Calculated properties

| Formula | Space group | Theory | Average volume per atom [A^3/atom] | expt. |
|---|---|---|---|---|
| NdTe | Fm-3m | DFT (PBE) | 33 | volume = 30.99 Å³/atom (diffraction) |